Simulation summary

Fe₃N₈ in R3̄m, No. 166, spins parallel / DFT-LDA / average volume per atom: 8.6 Å³/atom
HfSc₅Ru₈In₂ in P2/m, No. 10 / r2SCAN meta-GGA / average volume per atom: 16.4 Å³/atom
TiMnPd₆ in P4/mmm, No. 123, at 10 GPa / SevenNet-l3i5 (machine-learned potential) / average volume per atom: 14.5 Å³/atom
ZnBiP in P3m1, No. 156 / TM / average volume per atom: 20.6 Å³/atom
Mn₃CoPtNi₅ in Pm, No. 6 / PET-OMat-S (machine-learned potential) / average volume per atom: 12.2 Å³/atom
ordered Mg₀.₈Zn₀.₂S in R3m, No. 160, -1.5% uniaxial strain along [11-20] / SevenNet-l3i5 (machine-learned potential) / average volume per atom: 22.4 Å³/atom
MoZn₂ in Cmcm, No. 63 / r2SCAN meta-GGA / average volume per atom: 14.5 Å³/atom
ordered HgS₀.₁₂₅Se₀.₈₇₅ in P3m1, No. 156 / Stillinger-Weber (force field) / average volume per atom: 27.7 Å³/atom
FeOCl in P2/c, No. 13 / rVV10 / average volume per atom: 16.2 Å³/atom [lab value: FeOCl (Pmmn): volume = 16.47 Å³/atom (diffraction)]
ordered Sn₀.₅Si₃.₅C in Cm, No. 8, +0.8% biaxial strain in the (001) plane / MACE-MPA-0 (machine-learned potential) / average volume per atom: 17.4 Å³/atom
La2Ir3RhGe4 in P-4m2, at 5 GPa / PET-OMat-S (machine-learned potential) / average volume per atom: 18.4 Å³/atom
Zr₂Nb₂CN₃ in Imm2, No. 44 / SevenNet-l3i5 (machine-learned potential) / average volume per atom: 12.3 Å³/atom
CdRuNi₂C in P4/mmm, No. 123 / HSE06 hybrid DFT / average volume per atom: 11.9 Å³/atom
MoPtSe₂Te₂ in Cm, No. 8 / r²SCAN+rVV10 / average volume per atom: 23.6 Å³/atom
LiCu2TaSeS3 in Imm2 / HSE06 hybrid DFT / average volume per atom: 24.1 Å³/atom
Al6Se5S in P3m1, +3% biaxial strain in the (0001) plane / rev-vdW-DF2 / average volume per atom: 25.5 Å³/atom
Ba6SnO8 in Fm-3m / GGA-PBEsol / average volume per atom: 20.4 Å³/atom
La2Pd4Pt2Al in C2/m / PET-OMat-S (machine-learned potential) / average volume per atom: 19.4 Å³/atom
MgSn in Pm3̄m, No. 221 / r2SCAN meta-GGA / average volume per atom: 23.7 Å³/atom
γ-TeO₂, +1% uniaxial strain along [001] / GGA-PBEsol / average volume per atom: 15.0 Å³/atom [lab value: unstrained TeO2 (P212121): volume = 15.23 Å³/atom (diffraction)]
Sc4C2SbAs in P-6m2, +0.5% biaxial strain in the (11-20) plane / PET-MAD-S 1.6 (machine-learned potential) / average volume per atom: 17.3 Å³/atom
RhAu₃Cu₄ in I4/mmm, No. 139 / DFT-LDA / average volume per atom: 13.3 Å³/atom
wurtzite-stannite MgCu₂SiS₄ / SevenNet-l3i5 (machine-learned potential) / average volume per atom: 19.0 Å³/atom [lab value: volume = 18.83 Å³/atom (293 K, diffraction)]
cubic CaCrO₃ / optB88-vdW (remark: not the ground state) / average volume per atom: 10.7 Å³/atom
monoclinic AlNbO₄ / PET-OMat-S (machine-learned potential) / average volume per atom: 12.2 Å³/atom
MnCo₇ in Fm3̄m, No. 225, +0.5% biaxial strain in the (110) plane / SevenNet-l3i5 (machine-learned potential) / average volume per atom: 10.5 Å³/atom
Sc₂MnIr₃ in P3̄m1, No. 164 / PET-OMat-S (machine-learned potential) / average volume per atom: 15.9 Å³/atom
YScCS in P6₃mc, No. 186 / HSE06 hybrid DFT / average volume per atom: 17.1 Å³/atom
Cu4Cd2Ge2SeSTe6 in Cm, +1.5% biaxial strain in the (001) plane / N12 / average volume per atom: 26.8 Å³/atom
BaAl₂O₄ in P6₃22, No. 182, +2.4% uniaxial strain along [0001] / MS2 / average volume per atom: 15.0 Å³/atom [lab value: unstrained BaAl2O4 (P6322): volume = 14.88 Å³/atom (diffraction)]
NbF₅ in P4/n, No. 85, at 1.5 GPa / HSE06+D3 / average volume per atom: 13.3 Å³/atom [lab value: NbF5 (C2/m) at ambient pressure: volume = 14.72 Å³/atom (diffraction)]
MoAg₄ in I4/mmm, No. 139 / EAM (force field) / average volume per atom: 17.2 Å³/atom